* tetragonal B2Al3N4P (space group I-4m2): PBEsol conduction-band effective mass 0.39 m_0
* tetragonal Al5SiTe4 (space group I4/m): r²SCAN formation energy -0.13 eV/atom
* AuCu3-type LaSn3: HSE06 atomic volume 27.5 A^3/atom [observed: volume = 27.17 Å³/atom (diffraction)]
* tetragonal TiAg8 (space group I4/mmm): r²SCAN atomic volume 17.3 A^3/atom